First-principles data

When tetragonal Ag2O4Zn in No. 141 is calculated with GGA-PBEsol, the minimum optical phonon frequency ω_min at the Γ point (imaginary modes negative) is 68.54 cm-1. We ran GGA-PBEsol on Cu2STe in P3m1 and found that its volume is 20.1 Å³ per atom. We ran PET-OMat-S+D3(BJ) (machine-learned potential) on trigonal ordered AlAs0.5Sb0.5 in No. 156 (+1% strain applied along the [0001] axis) and found that its strain energy is 0.886 meV per atom and its axial stress under uniaxial loading (tensile positive) is 1.095 GPa. We ran Buckingham (force field) on cubic O2Ti in No. 227 (under biaxial strain of +2.25% in the (001) plane) and found that its volume is 25.6 Å³ per atom. As measured, unstrained O2Ti (P42/mnm) has a volume of 10.41 Å³/atom (diffraction). When trigonal Ba3NiO9Ta2 in No. 164 is calculated with GGA-PBEsol, the maximum local spin moment is 1.577 μB. We ran MACE-MPA-0 (machine-learned potential) on cubic B6Gd in No. 221 and found that its E_f is -0.47 eV/atom. We ran LDA on monoclinic ordered Mg0.25Cd0.25Zn0.5O in No. 6 (+1% strain applied along the [001] axis) and found that its electron band mass is 0.17 m₀. When MgHgCl4 in P-4m2 (at 2 GPa) is calculated with PBE+D3(BJ), the theoretical density is 4.381 g/cm^3, the mean distance to the closest neighbouring atom is 2.456 Å, the minimum distance from Mg to its nearest neighbors is 2.392 Å, the distance from magnesium to the furthest atom in its first coordination sphere is 2.392 Å and the volume change is -14.44 %.